First-principles data

With PBE, we obtain for L12 Fe3Pt (space group Pm-3m) (+1% uniaxial strain along [001]) a net magnetization of 2.01 μ_B/atom. As measured, unstrained Fe0.75Pt0.25 (alloy, Fm-3m) has a saturation moment per atom of 2.2 μB (magnetization). With PBE+D3(BJ), we obtain for NbMo3Se8 (space group Pmm2) (under uniaxial strain of -1.5% in the [001] direction) a density of electronic states g(E) within roughly 0.4 eV on either side of the Fermi level of 0.285 states/eV per atom, an E_strained − E_unstrained of 2.504 meV atom⁻¹ and an axial stress under uniaxial loading (tensile positive) of -2.529 GPa. Calculations on Al2PAs (space group P-4m2) with PET-OMAD-S (machine-learned potential) yield a bulk modulus K of 76 GPa. Calculations on Sn3GeSi2N8 (space group Pm) with SevenNet-0 (machine-learned potential) yield a bulk modulus K of 122 GPa. Calculations on AuBr (space group P42/ncm) (-0.8% biaxial strain in the (001) plane) with PBE+D3(BJ) yield a relative change in the (001) interplanar spacing of 1.066 %. Calculations on cubic SnTiO3 with PBEsol (remark: doubtful) yield an electron effective mass of 0.63 m0. Calculations on InGaAl2O6 (space group Cm) with r2SCAN+rVV10 (remark: doubtful: it includes the strain energy of another functional's geometry) yield a ΔHf of -2.56 eV atom⁻¹. Calculations on ScGe2SbTe5 (space group P3m1) (-0.5% isotropic strain within the (0001) plane) with PBEsol0 yield a calculated minimum direct band gap of 1.278 eV. Calculations on Na5Cl3I2 (space group C2/m) (-1% isotropic strain within the (001) plane) with PBE yield a largest Na–ligand distance in the first coordination shell of 3.312 Å and a relative change in the (001) interplanar spacing of 0.803 %. Calculations on TaWCN (space group Pmm2) (uniaxial ε_[001] = +3%, ε⊥ = 0) with PBE yield a mean nearest-neighbour (NN) spacing of 2.224 Å, a shortest Ta–neighbor distance in the first coordination shell of 2.259 Å and a largest Ta–ligand distance in the first coordination shell of 2.291 Å. Calculations on GaAl3O6 (space group R-3) (+2% isotropic strain within the (0001) plane) with MACE-MPA-0+D3(BJ) (machine-learned potential) yield an atomic volume of 9.7 Å³ per atom. Calculations on NbWO4 (space group Cmmm) (-0.8% isotropic strain within the (100) plane) with PET-MAD-S 1.6 (machine-learned potential) yield an atomic volume of 11.2 Å³ per atom. With PBEsol, we obtain for MnFeGaAs (space group P21) (+2.25% biaxial strain in the (010) plane) a density of electronic states g(E) within roughly 0.2 eV on either side of the Fermi level of 0.669 states/eV per atom, a spin polarisation near the Fermi level of -57.56 %, a maximum atom-resolved spin moment of 2.032 Bohr magnetons, an E_strained − E_unstrained of 10.42 meV atom⁻¹ and an average in-plane normal stress (+ tensile, − compressive) of 5.720 GPa. Calculations on Li2PdPbO4 (space group I-4m2) with PBE yield an atomic volume of 11.8 Å³ per atom. With LDA, we obtain for Zr3Si3N8 (space group R3) an atomic volume of 11.4 Å³ per atom. With PBEsol, we obtain for CrTaN2 (space group P4/mmm) (ferromagnetically ordered) (remark: doubtful: it includes the strain energy of another functional's geometry) a ΔHf of -0.90 eV atom⁻¹.